Simulation summary

Re2O7 in P212121 by HSEsol => calculated E_gap 4.32 eV
defect chalcopyrite HgIn₂Te₄ by vdW-DF-cx => calculated E_gap 0.45 eV [expt.: band gap 0.86 eV (defect chalcopyrite, 298 K, structure assignment uncertain)]
Pd(IO₃)₂ in Pbca by PBE0 => calculated E_gap 3.87 eV
perovskite BaZrS3 in Pnma by LAK => calculated E_gap 1.60 eV [expt.: band gap 1.85 eV (distorted perovskite, ceramic, optical measurement)]
2H-WSe₂, on the r2SCAN+rVV10 structure by G₀W₀@r2SCAN => calculated E_gap 1.50 eV [expt.: band gap 1.2 eV (n-type)]
LaOBr in P4/nmm, on the r2SCAN structure by r2SCANh => calculated E_gap 5.17 eV [expt.: band gap 5.35 eV (powder, diffuse reflectance)]
Ga4SnS7 in Pc by HSEsol => calculated E_gap 3.21 eV [expt.: band gap 3.1 eV (monoclinic)]
TbScO₃ in Pnma, on the r2SCAN structure by HSE06 hybrid DFT (remark: 4f levels left out) => calculated E_gap 6.33 eV [expt.: TbScO3 (Pnma): band gap 5.61 eV (film, ellipsometry)]